Ba₂CoTaO₆ [R3m, #160]; r2SCAN+U; net magnetic moment: 0.00 μB/atom
SrZn₂N₂ [P-3m1, #164]; G₀W₀@r2SCAN, before the exciton; calculated band gap by G0W0, before the exciton: 1.64 eV
TbErCl₆ [P-3, #147]; r2SCAN; formation energy: -2.60 eV/atom
Gd2Sc2OsCl4 [C2/c]; r2SCAN; largest atomic moment: 7.08 μB; magnetisation: 0.00 T; lead of parallel spins over the best other order: -9 meV per magnetic atom
Gd₂YH₄ [P-3m1, #164]; r2SCAN; net magnetic moment: 0.00 μB/atom
BaBe3O4 [P-62c]; r2SCAN; formation energy: -2.94 eV/atom
KGaO₂ [P4₁2₁2, #92]; r2SCAN; density: 3.79 g/cm³; energy above competing phases: 16 meV/atom; cohesive energy: 4.35 eV/atom; vs lab value: KGaO2 (Pbca): density = 3.78 g/cm³
BaMnF₄ [Cmc2₁, #36]; a test of r2SCAN+rVV10's magnetic order (no splitting calculated); mean altermagnetic splitting in HSE06: 0.000 eV
half-Heusler TaRhSn; HSE06; volume: 19.2 Å³/atom
Sr₄Cr₅O₉ [Cmmm, #65]; r2SCAN+rVV10; formation energy: -2.50 eV/atom
MnFe2SiN4 [C2]; r2SCAN; density: 4.84 g/cm³; energy above competing phases: 16 meV/atom; cohesive energy: 5.12 eV/atom
KFeF₄ [Cmcm, #63]; PBE; volume: 16.0 Å³/atom; vs lab value: KFeF4 (Pmn21): volume = 15.11 Å³/atom (diffraction)